Computed values

r2SCAN gives CdAlAsSe (space group R3m) a calculated largest E$_{g}$ near the Fermi energy of 1.606 eV and a calculated electronic gap between occupied and empty levels of 1.606 eV.

HSE06 predicts that Sn substituting for Sb (site 4 of 7) in In5Al3PSb7 (space group Pm) (1 in 14) has a calculated largest E$_{g}$ near the Fermi energy of 0.265 eV and a calculated electronic gap between occupied and empty levels of 0.000 eV.

rSCAN predicts that orthorhombic CdZnGeO$_{4}$ (space group No. 24) has a calculated largest E$_{g}$ near the Fermi energy of 2.077 eV and a calculated electronic gap between occupied and empty levels of 2.077 eV.

TASK gives the $\mathrm{As_{Te}}$ defect (site 1 of 2) in rhombohedral CsLaTe$_{2}$ (space group No. 160) (1-in-14 replacement) a calculated largest E$_{g}$ near the Fermi energy of 2.842 eV and a calculated electronic gap between occupied and empty levels of 0.000 eV.

PBEsol predicts that the $\mathrm{P_{O}}$ defect (next to 2 Ca and 4 Sr) in tetragonal ordered Sr$_{0.5}$Ca$_{0.5}$O (space group No. 123) (1-in-16 replacement) has a calculated largest E$_{g}$ near the Fermi energy of 1.846 eV and a calculated electronic gap between occupied and empty levels of 0.000 eV.

HSE06 predicts that the $\mathrm{Te_{Ta}}$ defect in trirutile Ta$_{2}$VO$_{6}$ (with 12.5% tellurium) (remark: not the ground state; doubtful) has a calculated largest E$_{g}$ near the Fermi energy of 1.145 eV.

When undoped CuGaO2 (R-3m) is measured, the band gap is 2.55 eV (powder, optical absorption). HSE06 predicts that the $\mathrm{Na_{Ga}}$ defect in 3R-CuGaO$_{2}$ (with 14.3% sodium) has a calculated largest E$_{g}$ near the Fermi energy of 1.467 eV, a calculated electronic gap between occupied and empty levels of 0.000 eV, a net spin magnetic moment per cell of 2 μ_B and a largest on-site spin moment of 0.298 μ_B.

As measured, AgGaS2 (I-42d) has a band gap of 2.55 eV (chalcopyrite). r²SCAN+D4 predicts that tetragonal AgGaS$_{2}$ has a calculated largest E$_{g}$ near the Fermi energy of 1.612 eV and a calculated electronic gap between occupied and empty levels of 1.612 eV.

HSE06 predicts that the $\mathrm{Zn_{i}}$ (q = 0) defect in trigonal MgZn$_{5}$S$_{5}$Te (space group No. 156) (48-site supercell) has a calculated largest E$_{g}$ near the Fermi energy of 0.958 eV and a calculated electronic gap between occupied and empty levels of 0.958 eV.

HSE06 gives the $\mathrm{S_{Se}}$ defect (4-fold site) in tetragonal NaSe$_{2}$ (space group No. 122) (1-in-32 replacement) a calculated largest E$_{g}$ near the Fermi energy of 2.120 eV and a calculated electronic gap between occupied and empty levels of 2.120 eV.

vdW-DF2 gives the $\mathrm{Br_{I}}$ (q = 0) defect in monoclinic PbCdBr$_{2}$I$_{2}$ (space group No. 12) (36-site supercell) a calculated largest E$_{g}$ near the Fermi energy of 2.410 eV and a calculated electronic gap between occupied and empty levels of 2.410 eV.

HSEsol predicts that the $\mathrm{Cl_{Se}}$ defect (site 2 of 2) in a sheet of ordered MoS$_{1.25}$Se$_{0.5}$Te$_{0.25}$ (1-in-8 replacement) has a calculated largest E$_{g}$ near the Fermi energy of 1.120 eV, a calculated electronic gap between occupied and empty levels of 1.120 eV, a net spin magnetic moment per cell of 1 μ_B and a largest on-site spin moment of 0.678 μ_B.

When undoped Ca2SnO4 (Pbam) is measured, the band gap is 5.05 eV. AM05 gives the $\mathrm{Hf_{Ca}}$ defect in orthorhombic Ca$_{2}$SnO$_{4}$ (space group No. 55) (1-in-8 replacement) a calculated largest E$_{g}$ near the Fermi energy of 1.636 eV and a calculated electronic gap between occupied and empty levels of 0.728 eV.

HSE06 gives In2AlP3 (space group C2) a calculated largest E$_{g}$ near the Fermi energy of 2.161 eV and a calculated electronic gap between occupied and empty levels of 2.161 eV.

When undoped ZnS (β (cubic)) is measured, the band gap is 3.6 eV (direct). B3PW91 gives the $\mathrm{Nb_{Zn}}$ defect (site 4 of 5) in 15R-ZnS (space group No. 160) (with 6.67% niobium) a calculated largest E$_{g}$ near the Fermi energy of 1.217 eV, a net spin magnetic moment per cell of 3 μ_B and a largest on-site spin moment of 1.864 μ_B.

HISS predicts that a two-dimensional (2D) nanosheet of CdClI has a calculated largest E$_{g}$ near the Fermi energy of 4.407 eV and a calculated electronic gap between occupied and empty levels of 4.407 eV.